Crystal & observed & Functional & V/N [Å3/atom] \\
\hline
fcc copper & volume 11.81 Å³/atom (diffraction) & MEAM (force field) & 11.8 \\